First-principles data

Calculations on tetragonal MgCdTe2 (P-4m2, no. 115) with HSE06 yield a calculated band gap of 2.27 eV.
With rVV10, we obtain for triclinic AlSeCl7 (P1, no. 1) (at 6 GPa) a calculated band gap of 2.58 eV.
With PBEsol, we obtain for orthorhombic Al3PAs2 (Imm2, no. 44) (at 8 GPa) a calculated band gap of 1.14 eV.
Calculations on monoclinic Al2SSe2 (Cc, no. 9) with PBE0 yield a calculated band gap of 4.39 eV.
Calculations on NbRuIrMo (Pmmm) (on the lattice of NbRuIrCo) with HSEsol yield a calculated band gap of 0.00 eV.
With evGW@r²SCAN, we obtain for BaMnWO6 (P312) (+2% uniaxial strain along [11-20], other dimensions held) a calculated band gap of 4.51 eV.
With PBEsol+DMFT, we obtain for trigonal HfNbPtS6 (P3m1, no. 156) a calculated band gap of 0.00 eV.
With PBEsol, we obtain for tetragonal Au3ZnGa2 (P4/mmm, no. 123) (in the unit cell of Ir3ZnGa2) a calculated band gap of 0.00 eV.
With LC-ωPBE+SOC, we obtain for BaSrBiTaO6 (Cm) a calculated band gap of 8.04 eV.
With HISS+SOC, we obtain for rhombohedral Sn5S2Se3 (R-3m, no. 166) (in the unit cell of Pb5S2Se3) (remark: doubtful: so small a gap may close between the k-points) a calculated band gap of 0.05 eV.
With HSE06, we obtain for cubic NaCdP (F-43m, no. 216) a calculated band gap of 0.86 eV.
Calculations on orthorhombic YNiB2 (Amm2, no. 38) (at 4 GPa) with PBEsol yield a calculated band gap of 0.00 eV.
With optB88-vdW, we obtain for beta-Sn (uniaxial strain ε = +3% along [110]) a calculated band gap of 0.00 eV. When unstrained Sn (I41/amd) is measured, the band gap is 0 eV (a metal, no gap).
Calculations on orthorhombic CsKLi4AsP (Pmm2, no. 25) with HSE06 yield a calculated band gap of 1.32 eV.
Calculations on cubic Ba2GaNbO6 (Fm-3m, no. 225) (biaxial ε_∥ = -1.5%, (111) plane) with HISS yield a calculated band gap of 5.58 eV.
Calculations on orthorhombic CsAuHgTe2 (Cmme, no. 67) with r²SCANh yield a calculated band gap of 1.48 eV.
Calculations on orthorhombic HgZnS2 (Pmn21, no. 31) with LDA yield a calculated band gap of 0.43 eV.
Calculations on tetragonal ZrV5C6 (P4/mmm, no. 123) with WC yield a calculated band gap of 0.00 eV.
With r²SCAN+D3(BJ)-ATM, we obtain for orthorhombic GaO (Imm2, no. 44) a calculated band gap of 2.17 eV.
Calculations on orthorhombic Nb4C3N (Fmm2, no. 42) with OFR2 yield a calculated band gap of 0.00 eV.
Calculations on orthorhombic NbV5 (Cmmm, no. 65) with PBEsol+DMFT yield a calculated band gap of 0.00 eV.
Calculations on Mg5ZnS2Te4 (P3m1) with HSE06 yield a calculated band gap of 2.50 eV.
Calculations on rhombohedral ZnGeN2 (R-3m, no. 166) with GLLB-SC yield a calculated band gap of 1.83 eV. Experiment gives ZnGeN2 (Pna21) a band gap of 3.2 eV.
With HSE06, we obtain for 6H-SiC (P63mc, no. 186) ((11-20) in-plane biaxial strain of +3%, no out-of-plane cell relaxation) a calculated band gap of 2.68 eV. As measured, unstrained SiC (6H, P63mc) has a band gap of 2.86 eV (298 K, indirect).
With HSE06, we obtain for rhombohedral MgZrN2 (R-3m, no. 166) ((0001) in-plane biaxial strain of -3%, no out-of-plane cell relaxation) a calculated band gap of 1.74 eV.
Calculations on CuAu-I ordered InGaAs2 (P-4m2, no. 115) (uniaxial strain ε = +1% along [001]) with SCAN+rVV10 (remark: doubtful: the gap is so narrow that the bands may be crossed or inverted) yield a calculated band gap of 0.08 eV. In experiments on Ga0.5In0.5As (alloy), the band gap is 0.8 eV (polycrystal, 100 K, direct, n = 5e16 to 2.5e18 cm-3, photoconductivity).
Calculations on monoclinic Sc6Se3Te2O (C2/m, no. 12) with HSE06 yield a calculated band gap of 0.00 eV.
Calculations on infinite-layer LaNiO2 (biaxial ε_∥ = -0.8%, (001) plane) with HSE06 yield a calculated band gap of 0.00 eV.
Calculations on MgY3O (Pm-3m) with BEEF-vdW yield a calculated band gap of 0.00 eV.
With HSEsol, we obtain for monoclinic V10CoNi (C2/m, no. 12) a calculated band gap of 0.00 eV.
With HSE06, we obtain for monoclinic Cu2GeTe3 (Cm, no. 8) a calculated band gap of 0.00 eV.
With HSE06, we obtain for rhombohedral Al4BP5 (R3m, no. 160) a calculated band gap of 1.88 eV.